Computed values

| compound | symmetry | system | theory | remark | result | experiment |
|---|---|---|---|---|---|---|
| HfTi2Al2 | - | (100) film, about 7 Å thick (on the ordered crystal's own axes), with Mg for the outermost Al | DFT-r2SCAN | doubtful | electronic density of states near the Fermi level (within about 0.2 eV) 0.926 states/eV per atom | - |
| CrCo4Ga3 | No. 123 | neutral Co vacancy (V_Co) (8-fold site), 32-atom supercell | TM | - | electronic density of states near the Fermi level (within about 0.4 eV) 0.582 states/eV per atom; spin polarization around the Fermi energy 46.37 %; total spin magnetic moment of the cell 15.15 μ_B; maximum local spin moment 1.603 μ_B | - |
| W4MoS7Se3 | Cm | sheet, 1 layer | rVV10 | - | E_form -0.69 eV per atom | - |
| Mg2Cd3S3Te2 | No. 8 | Bi replacing S (Bi_S) (site 2 of 3), on 1 of 9 sublattice sites | PET-OMat-S+D3(BJ) (machine-learned potential) | - | substitutional energy 2.61 eV | - |
| HfZrZn4 | No. 71 | - | DFT-r2SCAN | - | E_form -0.31 eV per atom | - |
| rock-salt UAs | - | neutral As vacancy (V_As), As-rich limit, 32-atom supercell | DFT-r2SCAN | doubtful: it includes the strain energy of another functional's geometry | formation enthalpy 3.81 eV | - |
| Al2BAs3 | I-4m2 | (100) surface, 7.5 Å film | DFT-r2SCAN | - | specific surface energy 0.79 J m⁻² | - |
| NaLiTe | No. 129 | (100)-oriented surface, film thickness 6.7 Å | DFT-HSE06 | - | nearest-neighbor distance averaged over all atoms 2.787 Å; film thickness (nucleus to nucleus) 4.558 Å; closest atom–atom distance 2.609 Å | - |
| post-perovskite MgGeO3 | No. 63 | vanadium replacing Ge, on 1 of 6 sublattice sites | DFT-HSE06 | - | calculated largest gap near E_F 3.251 eV; calculated occupied-unoccupied gap 3.251 eV; total spin magnetic moment of the cell 1 μ_B; maximum local spin moment 0.855 μ_B | undoped MgGeO3 (Pbca): optical gap = 5.68 eV (polycrystal, 295 K, diffuse reflectance) |
| InSiTe3 | - | neutral In vacancy in a sheet, 30-atom cell | HSEsol | doubtful: the run may have ended in a false, metastable or unconverged electronic or spin state | valence band maximum below the vacuum level 5.83 eV | - |
| ScAgSe2 | No. 160 | As replacing Se (As_Se) (6-fold site), on 1 of 14 sublattice sites | BEEF-vdW | - | calculated largest gap near E_F 0.785 eV; calculated occupied-unoccupied gap 0.000 eV | - |
| Si5GeSn4 | No. 119 | neutral Sn vacancy (V_Sn) (site 2 of 2), 30-atom supercell | DFT-HSE06 | doubtful: a label or description may not fit the structure that was computed | calculated largest gap near E_F 0.243 eV; calculated occupied-unoccupied gap 0.000 eV | - |
| Rb2MgCl2Br2 | No. 139 | (100)-oriented surface, film thickness 12.5 Å | DFT-r2SCAN | - | specific surface energy 0.24 J m⁻² | - |
| Ta16V2N9 | C2/m | middle pair | optB88-vdW | - | electronic density of states near the Fermi level (within about 0.4 eV) 0.435 states/eV per atom | - |
| HgIn4P4S | No. 160 | (11-20)-oriented surface, film thickness 4.2 Å | DFT-HSE06 | - | calculated band gap E_g 2.57 eV | - |
| MgPb2S2Se | No. 139 | - | DFT-r2SCAN | - | cell length a 4.136 Å; c lattice constant 17.49 Å | - |